DFT results

When Cs$_{4}$F$_{12}$PtRh (No. 164) is calculated with SevenNet-l3i5 (machine-learned potential), the bulk modulus is 17 GPa.

We ran MACE-MPA-0 (machine-learned potential) on antiperovskite Ti3InC (Pm-3m) and found that its bulk modulus is 122 GPa.

We ran PET-MAD-S 1.6+D3(BJ) (machine-learned potential) on Cs2TaNbS6 (Fm-3m) and found that its bulk modulus is 83 GPa.

We ran PET-OMat-S+D3(BJ) (machine-learned potential) on HLuO2 (Pa-3) and found that its bulk modulus is 163 GPa.

We ran LDA on SiGe (P63/mmc) and found that its bulk modulus is 85 GPa.

We ran MACE-MPA-0 (machine-learned potential) on Cd$_{4}$HgTe$_{5}$ (No. 82) and found that its bulk modulus is 34 GPa.

When CsI$_{3}$Sr (No. 221) is calculated with AM05, the bulk modulus is 17 GPa.

We ran r²SCAN on BGaSb$_{2}$ (No. 115) and found that its bulk modulus is 72 GPa.

We ran MACE-MPA-0 (machine-learned potential) on Mn2Co3Pd3 (P-4m2) and found that its bulk modulus is 157 GPa.

We ran SevenNet-l3i5+D3(BJ) (machine-learned potential) on Zr2S3Se (P3m1) and found that its bulk modulus is 39 GPa.

When zinc-blende GaAs (F-43m) is calculated with PBE+D3(BJ), the bulk modulus is 68 GPa. When it is measured, the bulk modulus is 76 GPa (polycrystal, 298 K).

When BiILaNa (No. 123) is calculated with PET-OMat-S (machine-learned potential), the bulk modulus is 31 GPa.

We ran PBE+D3(BJ) on low quartz (O$_{2}$Si) and found that its bulk modulus is 37 GPa. Measurements on O2Si (P3221) find a bulk modulus of 37.4 GPa (quartz).

When Au (No. 225) is calculated with PBE, the bulk modulus is 141 GPa. Experiment gives Au (Fm-3m) a bulk modulus of 167 GPa (fcc, ultrasonic).

When As$_{2}$In$_{3}$Sb (No. 119) is calculated with PET-OMAD-S (machine-learned potential), the bulk modulus is 48 GPa.

We ran LDA on As$_{2}$CdSn (No. 166) and found that its bulk modulus is 77 GPa.